| Crystal | Symmetry | System | Theory | Remark | Highest zone-center phonon [cm⁻¹] | experiment |
|---|---|---|---|---|---|---|
| monoclinic Pd2SiGe2 | Cm, No. 8 | - | DFT-r2SCAN | without LO-TO splitting | 355 | - |
| monoclinic Na2PbGeSe4 | Cm, No. 8 | biaxially strained by +2.25% in the (010) plane | SevenNet-l3i5 (machine-learned potential) | without LO-TO splitting | 253 | - |
| NbRu3 | P63/mmc | on the lattice of VRu3 | DFT-PBEsol | without LO-TO splitting | 268 | - |
| monoclinic AgHgPO4 | Pc, No. 7 | - | DFT-r2SCAN | without LO-TO splitting | 1060 | - |
| rhombohedral CsRbPtH2 | R3m, No. 160 | - | DFT-PBEsol | without LO-TO splitting | 2027 | - |
| 3R-WS2 | - | - | GFN1-xTB (tight binding) | doubtful: it relaxed to a cell whose proportions differ from the given one's by over 8%; without LO-TO splitting | 445 | WS2 (P63/mmc): highest zone-centre phonon 438.3 cm⁻¹ (powder, 300 K, infrared reflectance) |
| monoclinic CdSnZn2Te4 | C2/m, No. 12 | biaxially strained by +2% in the (010) plane | PET-OMat-S (machine-learned potential) | without LO-TO splitting | 132 | - |
| rhombohedral CdGa4P4Se | R3m, No. 160 | +0.5% uniaxial strain parallel to [0001] | DFT-PBEsol | without LO-TO splitting | 365 | - |
| monoclinic Ga3P2Sb | Cm, No. 8 | - | DFT-PBEsol | without LO-TO splitting | 361 | Ga3P2Sb (alloy, F-43m): highest zone-centre phonon 335 cm⁻¹ (film, Raman scattering) |
| trigonal CdZn3S3Te | P3m1, No. 156 | -1.5% uniaxial strain parallel to [1-100] | PET-MAD-S 1.6 (machine-learned potential) | without LO-TO splitting | 335 | - |
| monoclinic Cd4Hg2S3TeSe2 | Cm, No. 8 | biaxially strained by -2.4% in the (001) plane | DFT-r2SCAN | without LO-TO splitting | 291 | - |
| tetragonal Ba5Bi2OSe | P4/mmm, No. 123 | fixed Ba5Bi2OTe cell | MACE-MPA-0 (machine-learned potential) | without LO-TO splitting | 149 | - |
| trigonal Ca2CoZnO2Se2 | P3m1, No. 156 | - | DFT-PBEsol | not the ground state; without LO-TO splitting | 612 | - |
| hexagonal PbAt2 | P63mc, No. 186 | +1.2% uniaxial strain parallel to [11-20] | DFT (LDA) | without LO-TO splitting | 114 | - |
| trigonal Cd2Hg2SSe3 | P3m1, No. 156 | - | DFT (LDA) | without LO-TO splitting | 264 | - |
| tetragonal CuInSnTe4 | I-4, No. 82 | - | DFT-r2SCAN | without LO-TO splitting | 180 | - |
| tetragonal CsRbCaH4 | I4mm, No. 107 | - | DFT-PBEsol | without LO-TO splitting | 1116 | - |
| hexagonal Y3AgAl3Si2 | P-62m, No. 189 | - | PET-OMat-S (machine-learned potential) | without LO-TO splitting | 285 | - |
| orthorhombic Sc2AlP | Cmcm, No. 63 | - | DFT-r2SCAN | without LO-TO splitting | 421 | - |
| PbRuTeO6 | P312 | +1% biaxial strain in the (0001) plane | DFT-PBEsol | without LO-TO splitting | 631 | - |
| orthorhombic GeNb3C3Sn | Amm2, No. 38 | - | DFT-PBEsol | without LO-TO splitting | 626 | - |
| tetragonal CsCdTlF4 | I4mm, No. 107 | - | PET-MAD-S 1.6 (machine-learned potential) | without LO-TO splitting | 415 | - |
| cubic MnPd2Pb | Fm-3m, No. 225 | - | DFT-r2SCAN | without LO-TO splitting | 154 | - |
| cubic Sc2IrAg | Fm-3m, No. 225 | - | DFT-PBEsol | without LO-TO splitting | 256 | - |